## CsAu3S2 (P-3m1)
hybrid DFT (HSE06) results
remark: doubtful: two programs disagree under PBEsol
calculated energy band gap: 3.10 eV

## fluorite-type SrCl2 (Fm-3m), -2.4% uniaxial strain along [110]
HISS+SOC results
calculated energy band gap: 7.30 eV
expt.: unstrained SrCl2 (Fm-3m): band gap 7.5 eV (Cl K and L2)

## trigonal CdSbP (P3m1)
sX-LDA results
calculated energy band gap: 0.00 eV

## monoclinic Pb4SnS2Te3 (Cm)
hybrid DFT (HSE06) results
calculated energy band gap: 0.66 eV

## tetragonal VNi2AgS4 (P-42m), +1.2% [110] uniaxial strain
DFT (r2SCAN) results
calculated energy band gap: 0.00 eV

## tetragonal CuLaP (I41md), using the LaRhP cell parameters
DFT (r2SCAN) results
calculated energy band gap: 0.00 eV

## SnSiO3 (R-3)
hybrid DFT (HSE06) results
calculated energy band gap: 2.84 eV

## tetragonal SnCo2Zr (I4/mmm)
vdW-DF-cx results
calculated energy band gap: 0.00 eV

## GeSi2C3 (Cm), +1% biaxial strain in the (001) plane
vdW-DF2 results
calculated energy band gap: 1.13 eV

## orthorhombic Sn3CoRe2 (Cmmm)
HSE03 results
calculated energy band gap: 0.00 eV

## tetragonal GaAu2AgBa (I-4m2)
DFT (PBEsol) results
calculated energy band gap: 0.00 eV

## BaSrIn4S4Se4 (C222), at 4 GPa
hybrid DFT (HSE06) results
calculated energy band gap: 3.11 eV